DFT results

Calculations on layered LiVO2 (space group #166) with optB86b-vdW yield a spin moment of V of 1.17 μB.
Experimentally, CsF (Fm-3m) has a C44 of 7.75 GPa (300 K). Calculations on rocksalt cesium fluoride (space group #225) with r2SCANh yield an elastic constant C33 of 51.7 GPa, an elastic constant C44 of 7.3 GPa and an elastic constant C66 of 7.3 GPa.
Calculations on orthorhombic sulfate of potash with HSE06 hybrid DFT (remark: the highest polar mode's) yield a TO phonon at Γ of 1184 cm⁻¹.
With PBE0, we obtain for Zn2PN3 (space group Cmc21) a volume of 10.5 Å³/atom.
With BEEF-vdW, we obtain for hexagonal iron germanide (space group #191) a formation energy of -0.05 eV/atom.
In the lab, ZnSb2O6 (P42/mnm) shows a band gap of 3.35 eV (powder, UV-vis diffuse reflectance). Calculations on ordoñezite (zinc antimonate) (at the r2SCAN geometry) with DD-RSH-CAM with spin-orbit coupling yield a calculated least direct gap of 4.10 eV.
With AM05, we obtain for LiSn2As2 (space group #166) a volume of 23.0 Å³/atom.
Calculations on Sc2Al (space group #194) with PBE+D3 yield a spin moment of Sc of 0.00 μB.
Experiment gives V2O3 (R-3c) an ordered moment of 1.2 μB (for V). With r2SCANh, we obtain for corundum-type vanadium trioxide (space group #167) a spin moment of V of 1.45 μB.
With DFT-LDA, we obtain for filled skutterudite PrFe4P12 (remark: 4f moments left out) a spin moment of Fe of 0.00 μB.
When NaBr (Fm-3m) is measured, the volume is 26.64 Å³/atom (diffraction). Calculations on rocksalt sodium bromide (space group #225) with PET-OMATPES (a learned potential that was trained on r2SCAN), at its own relaxed structure and not DFT's yield a volume of 26.0 Å³/atom.
Calculations on CrAs (space group Pnma) with HSEsol yield a formation energy of -0.44 eV/atom.